DFT results

When CoAg2Al in P3m1 (+0.75% uniaxial strain along [11-20]) is calculated with EAM (force field), the strain energy is 0.330 meV per atom and the σ (uniaxial, tension positive) is 0.907 GPa.

We ran DFT-r2SCAN on MgCd4ZnS6 in P3m1 ((10-10) biaxial strain, ε∥ = +2.4%, ε⊥ = 0) and found that its mean nearest-neighbor separation is 2.503 Å, its shortest Cd–X distance (X in the first shell) is 2.558 Å and its distance from Cd to its farthest first-shell neighbor is 2.597 Å.

We ran DFT-r2SCAN on WP in P-6m2 and found that its volume per atom is 14 Å^3/atom. In experiments on WP (Pnma), the volume is 14.39 Å³/atom (diffraction).

When Ca2N (calcium subnitride) in R-3m is calculated with DFT (LDA), the volume per atom is 22 Å^3/atom. Measurements on it find a volume of 24.02 Å³/atom (298 K, diffraction).

When Ge2Si in Imm2 (external pressure of 4 GPa) is calculated with Tersoff (force field), the volume per atom is 21 Å^3/atom.

When Sc2InGaO6 in R3 (uniaxial strain ε = +1.5% along [1-100]) is calculated with DFT-PBEsol, the volume per atom is 11 Å^3/atom.

We ran DFT-PBEsol on Tl6SiGeF14 in Cmmm (external pressure of 4.5 GPa) and found that its directionally averaged hole effective mass (harmonic mean) is 1.055 m_e.

We ran EAM (force field) on TaNiAl2 in I4/mmm (remark: doubtful: it relaxed to a cell whose proportions differ from the given one's by over 8%; without LO-TO splitting) and found that its highest optical phonon frequency at Γ is 312 cm^-1.

We ran DFT-r2SCAN on a free-standing 2D crystal of Nb2SSe3 and found that its density of states within about 0.2 eV of the Fermi energy is 0.740 states/eV per atom.

When Ba3ZrHf2O9 in P4/mmm is calculated with HSE06@PBE, the theoretical electronic band gap is 5.3 eV.

We ran PBEsol+D3(BJ) on a free-standing 2D crystal of AgCl (silver monochloride) and found that its ionization energy is 6.8 eV.

When cubic strontium hafnium oxide is calculated with HSE06@PBE, the theoretical Eg^dir is 5.858 eV. Experiment gives SrHfO3 (Pnma) a band gap of 6.1 eV (film, spectroscopic ellipsometry).